antiperovskite InSc$_3$C; GGA-PBE; K$_0$ 98 GPa
L12 AgAu3 (Pm-3m), +1.5% biaxial strain in the (001) plane, other dimensions held; GGA-PBEsol; avg. NN distance r$_{NN}$ 2.900 Å; shortest Au–neighbor distance in the first coordination shell 2.900 Å; distance from gold to the furthest atom in its first coordination sphere 2.921 Å
NiCoRu (P2$_1$/m, no. 11); vdW-DF2; density of states within about 0.2 eV of the Fermi energy 1.438 states/eV per atom; spin polarisation in the vicinity of the Fermi level -16.11 %; maximum site-projected spin moment 1.099 Bohr magnetons
wurtzite CuCl (P63mc), -3% uniaxial strain along [11-20]; GFN1-xTB (tight binding); strain-induced change in total energy 2.057 meV atom⁻¹; axial stress under uniaxial loading (tensile positive) -1.017 GPa
TiMgO$_3$ (R$\bar{3}$, no. 148), at the lattice parameters of MgSnO$_3$; GGA-PBEsol; avg. NN distance r$_{NN}$ 1.949 Å; mean distance between the titanium site and the 6 closest atoms 2.034 Å
LaAgO2 (R-3m); r²SCAN (remark: doubtful); direction-averaged hole mass m$_h$ (harmonic mean) 2.721 m0
TaYBa$_2$O$_6$ (P4/mmm, no. 123); GGA-PBEsol; calculated bandgap energy 2.4 eV; vs lab value: TaYBa2O6 (Fm-3m): band gap = 4.6 eV (powder, diffuse reflectance)
YbBaPI (R3m, no. 160); MACE-MPA-0+D3(BJ) (machine-learned potential); K$_0$ 39 GPa